crystal & symmetry & system & functional & remark & calculated band gap [eV] & measured \\
\hline
tetragonal SrAg$_2$Ge$_2$ (strontium silver germanide) & I4/mmm, No. 139 & - & SG4 & - & 0.00 & - \\
Zr2Ag3Ge & Pmm2 & - & HSE06 & - & 0.00 & - \\
rhombohedral Na$_2$PbCdCl$_6$ (sodium lead cadmium chloride) & R3, No. 146 & +1% [1$\bar{1}$00] uniaxial strain & HSE12 & - & 4.91 & - \\
monoclinic Ge$_2$PtSe$_6$ & C2/m, No. 12 & - & LDA & - & 0.27 & - \\
hexagonal WTaSi$_2$ (tungsten tantalum silicide) & P$\bar{6}$m2, No. 187 & at the lattice parameters of WMoSi$_2$ & HSE06 & - & 0.00 & - \\
MgHgO2 & R-3m & +2.4% uniaxial strain along [0001], other dimensions held & PBEsol & doubtful: two programs disagree under PBEsol & 1.75 & - \\
orthorhombic KScTi$_2$O$_6$ (potassium scandium titanium oxide) & Imm2, No. 44 & at the lattice parameters of KScHf$_2$O$_6$ & PBEsol+DMFT & - & 3.52 & - \\
Zn4STe3 & R3m & - & PBEsol+D3(BJ) & - & 0.47 & - \\
orthorhombic InBr (indium bromide) & Cmcm, No. 63 & - & LDA (VWN) & - & 1.21 & band gap 2.13 eV (single crystal, 2 K, wavelength-modulated absorption) \\
orthorhombic SrCaPt$_2$Ge$_2$Si$_4$ & Amm2, No. 38 & - & TPSS & - & 0.00 & - \\
orthorhombic B$_6$N$_5$P & Pmm2, No. 25 & - & HSE06 & - & 1.34 & - \\
monoclinic KHI$_2$ & C2/c, No. 15 & - & r2SCAN+D3(BJ)-ATM & - & 4.33 & - \\
tetragonal ZrTiAg$_2$Si$_4$ (zirconium titanium silver silicide) & P4mm, No. 99 & - & r2SCAN+SOC & - & 0.00 & - \\
CaCdCu4O6 & Pmm2 & +3% biaxial strain in the (100) plane & HSE12s & - & 0.00 & - \\
monoclinic SnPtS$_4$ (tin platinum sulfide) & P2/m, No. 10 & - & WC & - & 0.00 & - \\
tetragonal BaCdAsH & P4/nmm, No. 129 & - & HSE06 & - & 1.48 & - \\